Task: estimate the SevenNet-l3i5 (machine-learned potential) result for TiBaGe (P4/nmm, tetragonal) (biaxially strained by -0.8% in the (001) plane).
Answer: average volume per atom 30.9 Å^3/atom

Task: estimate the PBE result for NiCo3Si8 (R-3m, rhombohedral).
Answer: average volume per atom 12.9 Å^3/atom

Q: What does CHGNet 0.3.0 (machine-learned potential) give for AlBP2 (Pm) (-1% uniaxial strain along [001])?
A: The average volume per atom is 15.7 Å^3/atom.

Q: What does PBE give for B2 MgSc (Pm-3m)?
A: The average volume per atom is 23.2 Å^3/atom.

Task: estimate the PBE result for rhombohedral potassium hexafluoroarsenate(V).
Answer: average volume per atom 15.4 Å^3/atom
When it is measured, the volume is 14.17 Å³/atom (291 K, diffraction).

Task: estimate the PBE result for PtAl4 (C2/m) (at 10 GPa).
Answer: average volume per atom 14.6 Å^3/atom

Task: estimate the optB88-vdW result for Ge2ZrNbO6 (Pmm2).
Answer: average volume per atom 13.9 Å^3/atom

Q: What does r²SCAN give for BiSn (I-4m2, tetragonal) (biaxially strained by +2.4% in the (100) plane)?
A: The average volume per atom is 31.4 Å^3/atom.

Task: estimate the r2SCAN+SOC result for YAl2N3 (P21/m).
Answer: average volume per atom 10.8 Å^3/atom

Q: What does PET-OMat-S (machine-learned potential) give for Cd3ZnSSe3 (Pm) (+0.8% biaxial strain in the (001) plane)?
A: The average volume per atom is 27.5 Å^3/atom.

Task: estimate the CHGNet 0.3.0 (machine-learned potential) result for Co2Hf (Fd-3m, cubic).
Answer: average volume per atom 13.5 Å^3/atom
When it is measured, the volume is 13.68 Å³/atom (diffraction).

Task: estimate the PET-MAD-S 1.6 (machine-learned potential) result for B3N2As (Imm2).
Answer: average volume per atom 8.1 Å^3/atom

Task: estimate the SevenNet-l3i5 (machine-learned potential) result for ordered Mg0.5Hg0.5F2 (Cmmm, orthorhombic).
Answer: average volume per atom 14.3 Å^3/atom

Task: estimate the PET-OMAD-S (machine-learned potential) result for LiSbTe2 (R-3m, rhombohedral) (biaxially strained by -2% in the (0001) plane).
Answer: average volume per atom 26.6 Å^3/atom

Task: estimate the PBE result for AlSc5N6 (C2/m, monoclinic).
Answer: average volume per atom 11.0 Å^3/atom

Q: What does PET-OMat-S (machine-learned potential) give for hexagonal CoNiP (P-62m)?
A: The average volume per atom is 10.8 Å^3/atom.